DFT results

SevenNet-0 (machine-learned potential) gives La2MnTi3O10 [I-4m2] a shear modulus (Hill average) of 56.84 GPa, a Young's modulus (Hill average) of 149.0 GPa, an elastic constant C11 of 270.4 GPa, an elastic constant C12 of 86.56 GPa, an elastic constant C13 of 102.0 GPa and an elastic constant C33 of 131.0 GPa. PBEsol gives GeSi3 [P2/m, No. 10] (+2.4% biaxial strain in the (001) plane, other dimensions held) (remark: without LO-TO splitting) a highest zone-center phonon frequency of 474 cm⁻¹. In experiments on Si0.75Ge0.25 (diamond-type random alloy, Fd-3m), the highest zone-centre phonon is 502 cm⁻¹ (film, 300 K, Raman scattering). GW (G0W0@PBE) gives TiO2 [P42/mnm, No. 136] (on the lattice of SnO2) a computed band gap of 2.39 eV. In experiments on unstrained TiO2 (anatase, I41/amd), the band gap is 3.2 eV (bulk). PET-OMat-S+D3(BJ) (machine-learned potential) gives TiGeO4 [Cmmm] (+1.6% biaxial strain in the (001) plane) a volume of 10.3 Å³ per atom. PBEsol gives In2NP [P3m1, No. 156] a volume of 20.0 Å³ per atom. PBEsol0 predicts that a freestanding sheet of Sc6SSe4Te4 has an ionization potential of 6.35 eV. PBE predicts that ScAlP2 [P3m1, No. 156] has a bulk modulus of 69 GPa. GW (G0W0@PBE) gives H2SiMoO6 [R-3, No. 148] a computed smallest direct gap of 2.514 eV. PBE+U predicts that Mn4GaAlO7 [P63/mmc, No. 194] has a net magnetic moment of 0.00 μB per atom. r²SCAN+rVV10 predicts that Ru4GeSi3 [R3, No. 146] has a volume of 13.3 Å³ per atom. GFN1-xTB (tight binding) predicts that h-BN (+1.12% shear strain between [1-100] and [11-20]) has a lowest optical phonon at the zone centre (negative if imaginary) of 18.40 cm⁻¹. PBE gives BaAg2ZrTe4 [Cmm2, No. 35] (+0.5% uniaxial strain along [010]) a volume of 35.7 Å³ per atom. PBE gives AlV [P-6m2, No. 187] (remark: doubtful: it includes the strain energy of another functional's geometry) a formation energy of -0.15 eV per atom. r2SCAN predicts that Ba3SrTa2O9 [P63/mmc, No. 194] has a lattice constant a of 6.030 Å, a lattice constant c of 15.90 Å, a density of 6.670 g/cm³ and a mean distance to the nearest neighbour of 2.166 Å. Experiment gives it a = 6.079, c = 15.32 Å (diffraction). r2SCAN gives CsNC [Amm2] (on the lattice of CsNO) a mean distance to the nearest neighbour of 1.840 Å and a mean distance from the C site to its first shell of neighbours of 1.168 Å. EAM (force field) gives PtAgCuAl [Pmmm] (remark: doubtful: it relaxed to a cell whose proportions differ from the given one's by over 8%) a volume of 14.6 Å³ per atom. PET-OMat-S (machine-learned potential) gives TaTi2PtSi4 [Pmmm] a formation energy of -0.42 eV per atom. PET-MAD-S 1.6 (machine-learned potential) gives RuAl [P213] a lowest optical phonon at the zone centre (negative if imaginary) of 107.1 cm⁻¹. mBJ predicts that MnPbO4 [Cmmm, No. 65] has a net magnetic moment of 0.50 μB per atom. PBE predicts that CaAgAs [P-62m, No. 189] (-0.8% biaxial strain in the (0001) plane) (remark: without LO-TO splitting) has a highest zone-center phonon frequency of 230 cm⁻¹. PBE gives PbCdSSe [P63mc, No. 186] (-2.25% uniaxial strain along [0001]) a lattice constant a of 4.206 Å, a lattice constant c of 15.31 Å, a density of 6.098 g/cm³, a mean distance to the nearest neighbour of 2.687 Å, a shortest distance from Cd to its first shell of neighbours of 2.593 Å and a longest distance from Cd to its first shell of neighbours of 2.682 Å. LDA gives Al4P2AsSb [Pmm2, No. 25] a volume of 22.5 Å³ per atom. PBEsol predicts that GeSiO4 [Cmmm] (+0.8% uniaxial strain along [100]) has a lattice constant a of 6.111 Å, a lattice constant b of 6.134 Å, a lattice constant c of 2.777 Å, a density of 5.255 g/cm³, a mean distance to the nearest neighbour of 1.813 Å and a shortest distance from Si to its first shell of neighbours of 1.796 Å. PBE gives Li2BiAsF12 [P-1, No. 2] (+0.5% uniaxial strain along [001]) a volume of 13.9 Å³ per atom.